Computed values

WC gives scheelite-type BaWO$_4$ in I4$_1$/a, #88 a heat of formation of -2.66 eV/atom. Measurements on BaWO4 (I41/a) find a formation enthalpy of -407.7 kcal/mol (298 K).

hybrid DFT (HSE06) predicts that CaSe$_3$ in Pc, #7 has a calculated direct band gap of 1.238 eV and a directionally averaged hole effective mass (harmonic mean) of 0.425 m_0.

rVV10 predicts that Ge$_3$Ga$_3$Sb$_3$SeS$_2$ in P31m, #157 (uniaxial strain ∥ [11$\bar{2}$0]: +2%) has a V/N of 27.3 Å3/atom.

DFT (LDA) predicts that Mo$_4$GeSi$_7$ in Pmm2, #25 has a DOS within ~0.4 eV of E$_F$ of 0.128 states/eV per atom.

AM05 predicts that AuCu$_5$ in P$\bar{6}$2m, #189 has a heat of formation of -0.01 eV/atom.

MS2 gives Sc$_2$Ag$_3$ in I4/mmm, #139 (10 GPa) a DOS within ~0.2 eV of E$_F$ of 0.576 states/eV per atom.

rev-vdW-DF2 predicts that Y$_2$PtNi in P4/mmm, #123 (remark: doubtful) has a mean Fermi speed of 5.911 10⁵ m/s.

PET-MAD-S 1.6+D3(BJ) (machine-learned potential) predicts that Fr3OI in P63/mmc has a Voigt–Reuss–Hill shear modulus of 4.36 GPa, an E$_{VRH}$ of 11.47 GPa, a single-crystal elastic constant C11 of 17.89 GPa, a single-crystal elastic constant C12 of 7.83 GPa, a single-crystal elastic constant C13 of 1.95 GPa and a single-crystal elastic constant C33 of 35.76 GPa.

r²SCAN+rVV10 gives Ag$_2$HfBr$_4$Cl$_2$ in C2/m, #12 (remark: doubtful) an electron effective mass m* of 0.91 m_0.

DFT (PBEsol) predicts that CoCr$_2$SnO$_6$ in R3, #146 has a maximum site-projected spin moment of 2.508 μ_B.

r²SCAN+D3(BJ) predicts that BaSnSeO$_6$ in P312, #149 has a wavenumber of the lowest-lying optical phonon at the Brillouin zone centre (negative if imaginary) of 98.03 1/cm, an orientationally averaged electronic relative permittivity ε$_r$,∞ of 3.356, a long-wavelength refractive index n$_∞$ averaged over polarisation directions of 1.832 and an optical anisotropy Δn (n$_e$ − n$_o$) of -0.129.

hybrid DFT (HSE06) gives MoN$_2$ in Fd$\bar{3}$m, #227 a wavenumber of the lowest-lying optical phonon at the Brillouin zone centre (negative if imaginary) of 66.40 1/cm.

SevenNet-l3i5 (machine-learned potential) predicts that Sr$_2$Cu in I4/mmm, #139 (remark: without LO-TO splitting) has a maximum zone-center phonon frequency (no LO-TO splitting) of 117 1/cm.

DFT (r2SCAN) gives Cs2MoF5 in P4/mmm (-1.5% biaxial strain in the (001) plane) (remark: not the ground state) a wavenumber of the lowest-lying optical phonon at the Brillouin zone centre (negative if imaginary) of 50.60 1/cm.

DFT (r2SCAN) predicts that Na$_2$SeO$_4$ in I$\bar{4}$2m, #121 (in the Na$_2$TeO$_4$ lattice) has a static dielectric constant κ of 4.3.

DFT (r2SCAN) predicts that Nb4Se3S in P-6m2 (at 15 GPa) has a relative volume variation of -7.926 %.

DFT (r2SCAN) gives TiAl3-type Pd$_3$In in I4/mmm, #139 an a-axis length of 4.124 angstrom, a lattice parameter c of 7.522 angstrom, a density of 11.27 g/cc and an average nearest-neighbor distance ⟨d$_{NN}$⟩ of 2.791 angstrom. In experiments on it, a = 4.1, c = 7.476 Å.

DFT (PBEsol) gives GaAl$_4$P$_2$As$_3$ in I$\bar{4}$m2, #119 (uniaxial strain ∥ [110]: -0.75%) a static dielectric constant κ of 11.6.

DFT (r2SCAN) gives K$_3$RbGe$_2$As$_4$ in Cm, #8 (uniaxial strain ∥ [100]: +1%) a wavenumber of the lowest-lying optical phonon at the Brillouin zone centre (negative if imaginary) of 59.95 1/cm.

PET-OMAD-S (machine-learned potential) gives CaMgSn in F$\bar{4}$3m, #216 a heat of formation of -0.49 eV/atom.

CHGNet 0.3.0 (machine-learned potential) gives ilmenite-type LiNbO$_3$ in R$\bar{3}$, #148 (under biaxial strain of +2% in the (11$\bar{2}$0) plane, other dimensions fixed) an energy relative to the unstrained structure of 3.738 meV atom⁻¹ and a direction-averaged in-plane stress σ$_{ip}$ (positive for tension) of 2.416 GPa.

DFT (PBEsol) gives Cu$_3$TaSe$_2$Te$_2$ in Cmm2, #35 a B$_0$ of 38 GPa.

hybrid DFT (HSE06) predicts that KTaO$_3$ in Cmmm, #65 has a calculated bandgap energy of 3.66 eV. In experiments on KTaO3 (perovskite, Pm-3m), the band gap is 3.5 eV.

DFT (PBEsol) predicts that HfZr$_2$TiN$_4$ in Cmmm, #65 has a V/N of 11.2 Å3/atom.

SG4 predicts that cubic perovskite BaZrO$_3$ has a static dielectric constant κ of 71.0. Measurements on it find a static permittivity of 43 (perovskite, 298 K).

CAM-B3LYP predicts that NaAlAsH in P6$_3$mc, #186 has a calculated bandgap energy of 5.47 eV.

DFT (r2SCAN) gives Ga$_4$Al$_2$BP$_7$ in R3m, #160 a V/N of 19.1 Å3/atom.

DFT (PBEsol) predicts that Co2CuIn in P4/mmm (remark: doubtful: it relaxed to a cell whose proportions differ from the given one's by over 8%) has a DOS within ~0.4 eV of E$_F$ of 1.277 states/eV per atom, a near-E$_F$ spin polarization of -71.25 %, a highest Γ-point phonon frequency of the simulation cell of 272.2 1/cm and a maximum site-projected spin moment of 1.202 μ_B.

DFT (LDA) gives Ti$_2$N in R$\bar{3}$m, #166 a V/N of 11.9 Å3/atom. In the lab, Ti2N (I41/amd) shows a volume of 12.58 Å³/atom (diffraction).

rigid-ion Morse (force field) gives SrTiO3 in Imma (remark: doubtful) a V/N of 12.1 Å3/atom. In the lab, SrTiO3 (Pm-3m) shows a volume of 11.85 Å³/atom (diffraction).

r²SCAN-L gives Ti$_2$SiSb$_3$ in P$\bar{4}$m2, #115 a heat of formation of -0.33 eV/atom.

PET-MAD-S 1.6 (machine-learned potential) gives SnGeSi$_8$ in R3m, #160 a wavenumber of the lowest-lying optical phonon at the Brillouin zone centre (negative if imaginary) of 51.73 1/cm, a κ$_l$,avg (300 K) of 45.30 W/m-K, a lattice thermal conductivity perpendicular to the c axis at room temperature of 58.05 W/m-K, a lattice thermal conductivity κ$_L$ along c at room temperature of 19.78 W/m-K and an isotropic average of the lattice thermal conductivity tensor at room temperature in the absence of isotopic disorder of 50.75 W/m-K.